DFT results

Calculations on W₂MnB₂ (space group Immm, orthorhombic) with r²SCAN yield a maximum local magnetic moment of 1.98 μB, a saturation magnetisation μ_0M_s of 0.45 T, an absolute spin polarisation at the Fermi level of 3 % and an energy gain of the FM state over the most stable alternative spin configuration of 33 meV per magnetic atom. Experimentally, CsCoO2 (Cmce) has an ordered moment of 2.628 μB (for Co, 300 K, neutron powder diffraction). With r2SCAN+rVV10, we obtain for CsCoO₂ (space group Cmcm, orthorhombic) a maximum local magnetic moment of 1.56 μB, a saturation magnetisation μ_0M_s of 0.00 T and an energy gain of the FM state over the most stable alternative spin configuration of -117 meV per magnetic atom. With PBE, we obtain for FeScSbO₆ (space group P4₂nm, tetragonal) a maximum local magnetic moment of 1.61 μB, a saturation magnetisation μ_0M_s of 0.00 T and an energy gain of the FM state over the most stable alternative spin configuration of -17 meV per magnetic atom. Calculations on LiCo2CrO4 (space group P-1) with r2SCAN+U yield a maximum local magnetic moment of 2.62 μB, a saturation magnetisation μ_0M_s of 0.95 T and an energy gain of the FM state over the most stable alternative spin configuration of -28 meV per magnetic atom. With r²SCAN, we obtain for Ni₂FeSe₄ (space group C2/m, monoclinic) a maximum local magnetic moment of 3.31 μB, a saturation magnetisation μ_0M_s of 0.16 T, an absolute spin polarisation at the Fermi level of 62 % and an energy gain of the FM state over the most stable alternative spin configuration of 25 meV per magnetic atom. Calculations on Li5Mn3N6 (space group P31m) with r²SCAN yield a maximum local magnetic moment of 2.62 μB, a saturation magnetisation μ_0M_s of 0.78 T, an absolute spin polarisation at the Fermi level of 99 % and an energy gain of the FM state over the most stable alternative spin configuration of 6.7 meV per magnetic atom. Calculations on KAu₂O₄ (space group I4₁/a, tetragonal) with PBE yield a maximum local magnetic moment of 0.16 μB, a saturation magnetisation μ_0M_s of 0.10 T, an absolute spin polarisation at the Fermi level of 97 % and an energy gain of the FM state over the most stable alternative spin configuration of 1 meV per magnetic atom. Calculations on MnThTe₃ (space group Cmcm, orthorhombic) with r²SCAN yield a maximum local magnetic moment of 4.39 μB, a saturation magnetisation μ_0M_s of 0.00 T and an energy gain of the FM state over the most stable alternative spin configuration of -17 meV per magnetic atom. With PBE, we obtain for CsCl-type LaHg (space group Pm3̄m, cubic) a maximum local magnetic moment of 0.17 μB, a saturation magnetisation μ_0M_s of 0.07 T, an absolute spin polarisation at the Fermi level of 38 % and an energy gain of the FM state over the most stable alternative spin configuration of 9 meV per magnetic atom. With r2SCAN+U, we obtain for K₃CrF₆ (space group P2₁/c, monoclinic) (remark: the magnetic order is undecided) a maximum local magnetic moment of 2.41 μB, a saturation magnetisation μ_0M_s of 0.22 T and an energy gain of the FM state over the most stable alternative spin configuration of 0.0 meV per magnetic atom. With r2SCAN+rVV10, we obtain for CrSeCl (space group Pmmn, orthorhombic) (remark: the magnetic order is undecided) a maximum local magnetic moment of 2.82 μB, a saturation magnetisation μ_0M_s of 0.54 T and an energy gain of the FM state over the most stable alternative spin configuration of 0.0 meV per magnetic atom. With r2SCAN+U, we obtain for Ba4ZnFe4O11 (space group I-4) a maximum local magnetic moment of 3.69 μB, a saturation magnetisation μ_0M_s of 0.00 T and an energy gain of the FM state over the most stable alternative spin configuration of -143.6 meV per magnetic atom. With r2SCAN+rVV10, we obtain for LiUI₆ (space group C2, monoclinic) a maximum local magnetic moment of 1.43 μB, a saturation magnetisation μ_0M_s of 0.00 T and an energy gain of the FM state over the most stable alternative spin configuration of -3 meV per magnetic atom. Calculations on K₂Cr₃Cl₂F₆ (space group P2₁/c, monoclinic) with r2SCAN+U yield a maximum local magnetic moment of 3.09 μB, a saturation magnetisation μ_0M_s of 0.00 T and an energy gain of the FM state over the most stable alternative spin configuration of -13 meV per magnetic atom. With r²SCAN, we obtain for LiVF₃ (space group R3c, rhombohedral) a maximum local magnetic moment of 2.27 μB, a saturation magnetisation μ_0M_s of 0.65 T and an energy gain of the FM state over the most stable alternative spin configuration of 1 meV per magnetic atom. Calculations on SrAuSn (space group P6₃/mmc, hexagonal) with r²SCAN yield a maximum local magnetic moment of 0.12 μB, a saturation magnetisation μ_0M_s of 0.07 T, an absolute spin polarisation at the Fermi level of 36 % and an energy gain of the FM state over the most stable alternative spin configuration of 31 meV per magnetic atom. With r2SCAN+U, we obtain for TiVO4 (space group Pc) (remark: the magnetic order is undecided) a maximum local magnetic moment of 0.87 μB, a saturation magnetisation μ_0M_s of 0.21 T and an energy gain of the FM state over the most stable alternative spin configuration of 0.0 meV per magnetic atom. With r²SCAN, we obtain for Mn₂RhPd (space group Fm3̄m, cubic) (remark: the magnetic order is undecided) a maximum local magnetic moment of 4.03 μB, a saturation magnetisation μ_0M_s of 1.86 T, an absolute spin polarisation at the Fermi level of 16 % and an energy gain of the FM state over the most stable alternative spin configuration of 0.0 meV per magnetic atom. With r2SCAN+U, we obtain for Ba2CrF6 (space group I4/mmm) (remark: the magnetic order is undecided) a maximum local magnetic moment of 3.08 μB, a saturation magnetisation μ_0M_s of 0.33 T and an energy gain of the FM state over the most stable alternative spin configuration of 0.2 meV per magnetic atom. Calculations on CaNiIr (space group Imma, orthorhombic) with r²SCAN yield a maximum local magnetic moment of 0.15 μB, a saturation magnetisation μ_0M_s of 0.05 T and an absolute spin polarisation at the Fermi level of 7 %. With PBE, we obtain for UBN (space group Cmcm, orthorhombic) a maximum local magnetic moment of 0.95 μB, a saturation magnetisation μ_0M_s of 0.00 T, an absolute spin polarisation at the Fermi level of 0.0 % and an energy gain of the FM state over the most stable alternative spin configuration of -9 meV per magnetic atom. With r²SCAN, we obtain for Co₂IO₆ (space group P3̄1c, trigonal) a maximum local magnetic moment of 2.59 μB, a saturation magnetisation μ_0M_s of 0.00 T and an energy gain of the FM state over the most stable alternative spin configuration of -9 meV per magnetic atom. With r²SCAN, we obtain for CsAgCoF₅ (space group C2/c, monoclinic) a maximum local magnetic moment of 3.00 μB, a saturation magnetisation μ_0M_s of 0.00 T and an energy gain of the FM state over the most stable alternative spin configuration of -46 meV per magnetic atom. When CaMn2O4 (Pbcm) is measured, the ordered moment is 3.6 μB (orthorhombic, for Mn, 4.2 K). With r2SCAN+U, we obtain for marokite (CaMn₂O₄) a maximum local magnetic moment of 3.30 μB, a saturation magnetisation μ_0M_s of 0.00 T and an energy gain of the FM state over the most stable alternative spin configuration of -33 meV per magnetic atom. Calculations on FeP₂O₇ (space group C2, monoclinic) with r2SCAN+U yield a maximum local magnetic moment of 3.98 μB and a saturation magnetisation μ_0M_s of 0.40 T. Calculations on CsNiPdF5 (space group Imma) with r2SCAN+U yield a maximum local magnetic moment of 1.74 μB, a saturation magnetisation μ_0M_s of 0.00 T and an energy gain of the FM state over the most stable alternative spin configuration of -7 meV per magnetic atom. Calculations on LiCrTcO₄ (space group Cmc2₁, orthorhombic) with r2SCAN+U yield a maximum local magnetic moment of 2.48 μB, a saturation magnetisation μ_0M_s of 0.50 T and an energy gain of the FM state over the most stable alternative spin configuration of -115.5 meV per magnetic atom. With r2SCAN+U, we obtain for K2VF5 (space group P4/mmm) a maximum local magnetic moment of 1.51 μB, a saturation magnetisation μ_0M_s of 0.00 T and an energy gain of the FM state over the most stable alternative spin configuration of -15 meV per magnetic atom. With r2SCAN+rVV10, we obtain for Y₂MnS₄ (space group Cmc2₁, orthorhombic) a maximum local magnetic moment of 4.32 μB, a saturation magnetisation μ_0M_s of 0.00 T and an energy gain of the FM state over the most stable alternative spin configuration of -12 meV per magnetic atom. Calculations on K₃Cu₂V₃F₂₂ (space group P1̄, triclinic) with r2SCAN+U+rVV10 yield a maximum local magnetic moment of 0.73 μB, a saturation magnetisation μ_0M_s of 0.00 T and an energy gain of the FM state over the most stable alternative spin configuration of -106 meV per magnetic atom. Calculations on Ba₃FeNb₂O₉ (space group P3̄m1, trigonal) with r2SCAN+U yield a maximum local magnetic moment of 3.51 μB, a saturation magnetisation μ_0M_s of 0.00 T and an energy gain of the FM state over the most stable alternative spin configuration of -2 meV per magnetic atom. With r2SCAN+U, we obtain for Li₄Co₇O₁₄ (space group C2/m, monoclinic) a maximum local magnetic moment of 1.02 μB, a saturation magnetisation μ_0M_s of 0.00 T and an energy gain of the FM state over the most stable alternative spin configuration of -18 meV per magnetic atom.